Calculated properties

We ran PET-MAD-S 1.6 (machine-learned potential) on TaTi2C3 (P-3m1) and found that its formation energy is -0.98 eV per atom.
We ran LDA on Na2MgCd (P63/mmc) and found that its formation energy is 0.00 eV per atom.
When CuAu-I GaAlAs2 (+1% strain along the [100] axis, no transverse cell relaxation) is calculated with LDA, the energy relative to the unstrained cell is 0.932 meV/atom and the uniaxial stress, positive in tension is 1.379 GPa.
We ran PBE on Ru4GePb (P-6) and found that its volume is 16.3 Å³ per atom.
When hcp Re (P63/mmc) is calculated with r²SCAN, the volume is 14.7 Å³ per atom. In experiments on Re (P63/mmc), the volume is 14.71 Å³/atom (diffraction).
We ran PET-MAD-S 1.6 (machine-learned potential) on CuCdF3 (P2/m) and found that its formation energy is -1.85 eV per atom.
We ran PBE on a sheet of ZrTiSe2Te2 (+0.75% biaxial strain in its plane) and found that its lowest optical phonon at the zone centre (negative if imaginary) is 48.50 cm⁻¹.
We ran rVV10 on CdCaPF (P4/nmm) and found that its shear modulus (Hill average) is 24.16 GPa, its Young's modulus (Hill average) is 63.78 GPa, its elastic constant C11 is 123.3 GPa, its elastic constant C12 is 27.78 GPa and its elastic constant C13 is 39.46 GPa.
We ran PBE on ReCaH9 (P6_3/mmc) and found that its hole mass (harmonic mean over directions) is 0.570 m_e, its shear modulus (Hill average) is 12.53 GPa, its Young's modulus (Hill average) is 34.17 GPa, its elastic constant C11 is 70.15 GPa and its elastic constant C12 is 22.99 GPa.
When FeMg3B8 (Cmmm) ((001) biaxial strain, ε = +1%) is calculated with PET-OMat-S (machine-learned potential), the energy relative to the unstrained cell is 2.139 meV/atom and the mean in-plane stress, positive in tension is 3.690 GPa.
When TiGeSi2N4O2 (P1) (-2.4% [010] uniaxial strain) is calculated with PBEsol, the volume is 13.1 Å³ per atom.
When an isolated sheet of GeSe is calculated with PBEsol (remark: doubtful), the mean electron effective mass is 0.19 electron masses.
We ran Stillinger-Weber (force field) on wurtzite CdTe (remark: without LO-TO splitting) and found that its highest zone-center phonon frequency is 204 cm⁻¹. Experimentally, CdTe (F-43m) has a highest zone-centre phonon of 141 cm⁻¹ (Raman scattering).
We ran SCAN on WN (Fm-3m) (remark: doubtful) and found that its mean Fermi velocity is 7.989 10⁵ m/s.
We ran LDA on AuNi3 (Imm2) and found that its density of states within about 0.2 eV of the Fermi level is 1.713 states/eV per atom, its mean Fermi velocity is 1.723 10⁵ m/s, its spin polarisation near the Fermi level is -75.30 % and its largest spin moment on one atom is 0.527 μB.
When PdNiSi2 (Pmn21) is calculated with PBE, the volume is 13.8 Å³ per atom.